FePtNi (P3m1), biaxially strained by +1.6% in the (11-20) plane; EAM (force field); atomic volume 12 Å^3/atom
TaW (Cmmm), biaxially strained by -1.2% in the (100) plane; CHGNet 0.3.0 (machine-learned potential); atomic volume 17 Å^3/atom
Ni2MnGa (I4/mmm), uniaxial strain ε = -1.5% along [100]; MACE-MPA-0 (machine-learned potential); atomic volume 12 Å^3/atom
TiSi3C3Sn (P3m1); SevenNet-l3i5 (machine-learned potential); atomic volume 14 Å^3/atom
CuPt-ordered In0.5Ga0.5As; LDA; atomic volume 25 Å^3/atom
cadmium tin arsenide (CdSnAs2) (P-4m2); revPBE; atomic volume 31 Å^3/atom
Ag2Cd (I4/mmm); PBE+D4; atomic volume 18 Å^3/atom
ordered Sr5Ge1.5Si1.5 (F222), biaxially strained by -1.5% in the (100) plane; PET-OMAD-S (machine-learned potential); atomic volume 31 Å^3/atom
Zr2PdPtGeSi (Pmm2); PBEsol; atomic volume 19 Å^3/atom
LiSbTe2 (R-3m), -3% biaxial strain in the (0001) plane; PET-OMAD-S (machine-learned potential); atomic volume 26 Å^3/atom
wurtzite indium phosphide, under 1.5 GPa pressure; PBEsol; atomic volume 25 Å^3/atom [measured: InP (F-43m) at ambient pressure: volume = 25.03 Å³/atom (diffraction)]
ordered Cd0.375Zn0.625O (Amm2); LDA; atomic volume 13 Å^3/atom
Ca2Mg3Si (R-3m); PET-OMAD-S (machine-learned potential); atomic volume 24 Å^3/atom
Ca2TiSnO6 (I4/m), under 8 GPa pressure; SevenNet-0 (machine-learned potential); atomic volume 12 Å^3/atom
Fe2Co3Pt3 (R-3m); PBEsol; atomic volume 13 Å^3/atom
RbLuSe2 (R-3m), uniaxial strain ε = -3% along [0001]; PBEsol; atomic volume 28 Å^3/atom [measured: unstrained RbLuSe2 (R-3m): volume = 29.06 Å³/atom (153 K, diffraction)]